First-principles data

rVV10 gives Ca3CdF4Cl4 [Pm] a cell volume per atom of 20.2 Å3/atom.
Experimentally, NaCuAsO4 (P21/c) has a volume of 12.06 Å³/atom (293 K, diffraction). MACE-MPA-0 (machine-learned potential) gives NaCuAsO4 [I-4] a cell volume per atom of 14.7 Å3/atom.
SevenNet-l3i5 (machine-learned potential) gives InSnSb [P3m1] a cell volume per atom of 30.9 Å3/atom.
r2SCAN+D3(BJ) gives Zn2Cl3Br [Pmm2] a cell volume per atom of 24.9 Å3/atom.